| Crystal | Space group | System | Method | Remark | Result | lab value |
|---|---|---|---|---|---|---|
| CdCr₂Se₄ spinel | - | - | DFT-r2SCAN | - | lattice constant a 10.810 Å | a = 10.74 Å (cubic spinel, 300 K, X-ray diffraction) |
| Ba₆SbB₃S₁₂ | #14 | - | r2SCAN+D4 | - | lattice constant a 12.926 Å; lattice constant b 21.152 Å; lattice constant c 8.434 Å; cell angle β 101.72 degrees | - |
| KAg2SbS4 | I-42m | on the r2SCAN+rVV10 structure | LAK | - | calculated band gap 0.93 eV | - |
| antifluorite Na2S | Fm-3m | - | vdW-DF2 | - | energy of formation -1.30 eV/atom | formation enthalpy -365 kJ/mol (298 K, thermochemical tables) |
| ottemannite Sn₂S₃ | #62 | - | DFT-PBEsol | - | volume 22.9 Å³/atom | volume 23.34 Å³/atom (diffraction) |
| haydeeite (Cu₃Mg(OH)₆Cl₂) | - | - | rVV10 | - | calculated least direct gap 0.80 eV | - |
| InTe | #225 | - | DFT-HSE06 | - | volume 30.1 Å³/atom | volume 29.22 Å³/atom (diffraction) |
| alpha-Cd₃P₂ | - | - | optB88-vdW | - | volume 24.3 Å³/atom | Cd3P2 (Pn-3m): volume 22.25 Å³/atom (diffraction) |
| rock-salt EuSe | - | - | DFT-PBEsol | - | TO phonon at Γ 150 cm⁻¹ | zone-centre TO phonon 130 cm⁻¹ (cubic, 4.2 K, Raman scattering) |
| α-Bi₂Te₃ | - | geometry optimized at the r²SCAN+rVV10 level | G0W0@r2SCAN | - | calculated least direct gap 0.88 eV | smallest direct gap 0.18 eV |
| Tl4Nb2S11 | P-1 | - | MS2 | - | volume 26.4 Å³/atom | volume 25.44 Å³/atom (diffraction) |
| RbCoF3 | Pm-3m | - | DFT-PBEsol | - | calculated least direct gap 0.42 eV | - |
| NaGe₃P₃ | #26 | - | MS2 | - | energy of formation -0.20 eV/atom | - |
| Cs₂CuCl₄ | #62 | - | DFT-PBE | - | calculated least direct gap 0.62 eV | - |
| CuB₂O₄ | #122 | - | r2SCAN+U | - | net moment 0.10 μB/atom | - |
| Ag₇PbP₃S₁₂ | #14 | - | r2SCAN+rVV10 | - | volume 21.2 Å³/atom | volume 21.37 Å³/atom (293 K, diffraction) |
| NaYTe₄O₁₀ | #133 | - | r2SCAN+rVV10, corrected for spin-orbit coupling | - | energy of formation -1.72 eV/atom | - |
| vacancy-ordered double perovskite Cs₂TeBr₆ | #225 | - | r2SCAN+D4 | - | energy of formation -1.24 eV/atom | - |
| AgPd(IO3)3 | P-1 | - | DFT-r2SCAN | - | lattice constant a 7.341 Å; lattice constant b 8.085 Å; lattice constant c 8.552 Å; cell angle α 63.00 degrees; cell angle β 76.50 degrees; cell angle γ 82.60 degrees | - |
| Cd12Ge17B8O58 | P-4 | - | r2SCAN0 | - | calculated least direct gap 5.32 eV | - |
| α-CdSO₄ | - | - | DFT-r2SCAN | - | lattice constant a 6.577 Å; lattice constant b 4.709 Å; lattice constant c 4.742 Å | a = 6.558, b = 4.698, c = 4.719 Å (diffraction, on the paper's own axes) |
| Cu2Sb-type Mn₂Sb | - | - | BLYP | - | net moment 0.43 μB/atom | saturation moment per atom 0.624 μB |
| CuH | #186 | - | revPBE | - | elastic constant C33 143 GPa; elastic constant C44 33.2 GPa; elastic constant C66 31.6 GPa | - |
| α-MgH₂ | #136 | - | r2SCAN+D4 | - | volume 9.9 Å³/atom | volume 10.27 Å³/atom (diffraction) |
| Nb₃Br₈ | #166 | - | optB86b-vdW | - | volume 25.5 Å³/atom | volume 25.64 Å³/atom (diffraction) |
| Ba5(BO3)3F | Pnma | on the r2SCAN structure | r2SCAN0 | - | calculated band gap 6.70 eV | optical gap 5.3 eV (orthorhombic, Sr5(BO3)3F type, single crystal, 300 K, optical absorption) |
| β-brass (CuZn) | #221 | - | DFT-PBE | - | volume 13.0 Å³/atom | volume 12.77 Å³/atom (diffraction) |
| ZnAl₂O₄ spinel | - | - | revPBE+D3 | of the electrons alone, at long wavelengths | refractive index 1.85; birefringence 0.000 | refractive index 1.805 (at 589 nm) |
| pyrite-type NiS₂ | - | - | BLYP | in its own antiferromagnetic order | net moment 0.00 μB/atom | - |
| CuAl₂O₄ | #227 | - | HSEsol | - | spin moment of Cu 0.77 μB | - |
| CdI2-type MnI₂ | - | - | DFT-HSE06 | - | lattice constant a 4.170 Å; lattice constant c 7.632 Å | a = 4.146 Å (hexagonal) |
| K₂Mg(CO₃)₂ | #166 | - | rev-vdW-DF2 | - | bulk modulus 62 GPa | bulk modulus 57 GPa (single crystal, synchrotron single-crystal XRD in a diamond-anvil cell) |